DFT results

Compound	Symmetry	Case	lab value	Method	Remark	Result
YLaO3 (11-20) surface	P3m1, trigonal	3.8 Å film	-	PBE	-	ionization potential 4.45 eV
Si3GeCSn	P1, triclinic	-	-	PET-OMat-S (machine-learned potential)	-	shear modulus (Hill average) 60.02 GPa; Young's modulus (Hill average) 147.3 GPa; highest zone-centre vibration of the computed cell 714.3 cm⁻¹; energy of mixing from Si3Ge2Sn and Si3C2Sn in the Cm structure -2.222 meV/atom
AlGa5P6	Cm	-	-	PBE	-	calculated band gap 1.64 eV
InSc2Y3N6	Pmm2, orthorhombic	neutral N interstitial, 24-atom cell	-	PBEsol	-	largest shift of a host atom 0.620 Å
AlIn3Pt2	Cmmm, orthorhombic	-	-	PBEsol	-	density of states within about 0.4 eV of the Fermi level 0.394 states/eV per atom
BiPb (1 1 0) surface	P4/mmm, tetragonal	10.0 Å film	-	PBE	-	surface energy 0.33 J/m²
NiSr2TeO6	I4/m, tetragonal	K on the Sr site, 1 in 10	-	r2SCAN	not the ground state	lattice constant a 5.554 Å; lattice constant c 7.978 Å; mean distance from the doped site to its 8 nearest neighbours 2.782 Å; change in volume per atom -0.522 %
MgSn2GeO4	Pm	sheet, 2 layers	-	LDA	doubtful	ionization potential 4.45 eV
BiAu3 (1 0 0) surface	Pmmn, orthorhombic	9.3 Å film	-	RPBE	-	density of states within about 0.2 eV of the Fermi level 0.360 states/eV per atom
C40 NbSi2 (0001) surface	P6_422, hexagonal	17.5 Å film	-	revPBE	doubtful: it includes the strain energy of another functional's geometry	surface energy 2.12 J/m²
Cd3HgS2Se2	Cm	(010) surface, 10.8 Å film	-	PBE+D3	-	ionization potential 5.71 eV
BiHg2K2Sb	P-6m2, hexagonal	Cd on the Hg site (next to 3 Sb), 1 in 8	-	PBEsol	-	substitution energy 0.04 eV
CdZnMg4O6	Pm, monoclinic	-	-	r2SCAN+D4	-	calculated widest gap near the Fermi level 3.167 eV; calculated gap between filled and empty levels 3.167 eV
Ba3SrF4Cl4	I4mm	-	-	PBE+D3(BJ)	-	mean electron mass 0.60 electron masses
Sn2S2SeTe	P3m1, trigonal	neutral S on the Sn site (next to 3 Se and 3 Te), under -0.75% of biaxial strain in the (0001) plane (on the ordered crystal's own axes), 24-atom cell, from the pure elements	-	optB88-vdW	doubtful: it includes the strain energy of another functional's geometry	defect formation energy 0.70 eV
Al3GaSb3Bi	Pmm2, orthorhombic	-	-	PET-MAD-S 1.6 (machine-learned potential)	-	bulk modulus 49 GPa
Co2MoTa3 (1 1 0) surface	Fmm2, orthorhombic	4.3 Å film	-	PBE	-	density of states within about 0.2 eV of the Fermi level 1.155 states/eV per atom
PbAu2Ca2	P4/mbm, tetragonal	-	a = 8.038, c = 3.825 Å (293 K, diffraction)	PBEsol	-	lattice constant a 7.925 Å; lattice constant c 3.866 Å; density 9.319 g/cm³; mean distance to the nearest neighbour 2.933 Å; shortest distance between two atoms 2.782 Å
BaLiAgGeSe4	I-4	neutral Li vacancy, 32-atom cell, from the pure elements	-	r2SCAN	-	defect formation energy 2.56 eV
Sn6SiGe3	Pm, monoclinic	-	-	PBE	doubtful: it includes the strain energy of another functional's geometry	energy of mixing from Sn3Ge2 and Sn3Si2 in the Cm structure 1.850 meV/atom
CdCuGeO4	Pmc21	-	-	mBJ	-	calculated band gap 2.35 eV
rock salt SrS	-	-	volume 27.26 Å³/atom (diffraction)	PBE+D3	doubtful	volume 27.7 Å³ per atom
Au5Sr	P6/mmm, hexagonal	neutral vacant Au site (8-fold site), 54-atom cell	-	LDA	-	density of states within about 0.4 eV of the Fermi level 0.331 states/eV per atom
AlGa6InN8	P-42m, tetragonal	neutral vacant Ga site (site 1 of 3), 32-atom cell	-	PBE	-	calculated widest gap near the Fermi level 0.436 eV; calculated gap between filled and empty levels 0.000 eV